Simulation summary

At the TASK level, InAlS3 (#8) ([010] axis strained uniaxially by -2%) shows an electron effective mass of 0.43 m_e.

At the LDA level, AlB5N6 (#8) (biaxial ε∥ = -1.2%, (100) plane) shows a volume of 6.3 Å³/atom.

At the PBEsol level, niobium pentoxide (#139) shows a volume of 18.6 Å³/atom. In the lab, Nb2O5 (C2/c) shows a volume of 11.91 Å³/atom (diffraction).

At the PBE level, γ-nickel orthosilicate (NSP calculation) shows an energy relative to the ferromagnetic start of 808.9 meV per Ni atom.

According to SevenNet-l3i5 (machine-learned potential), TaNbO4 (P21/c) has a volume of 12.2 Å³/atom.

According to PBEsol, InGaAsSb (#6) has a lattice constant a of 7.473 Å, a lattice constant b of 4.316 Å, a lattice constant c of 10.57 Å, a density of 5.570 g/cm³, a mean distance to the nearest neighbour of 2.558 Å and a β of the conventional cell of 90.01 °.

According to GW (G₀W₀@PBE), ZB indium phosphide has a calculated smallest direct gap of 1.036 eV. When it is measured, the band gap is 1.3 eV (sphalerite).

According to RPBE, Fe2Co3Au3 (#115) (with the lattice vectors of Fe2Co3Cu3) has a magnetic moment of 1.26 μB/atom.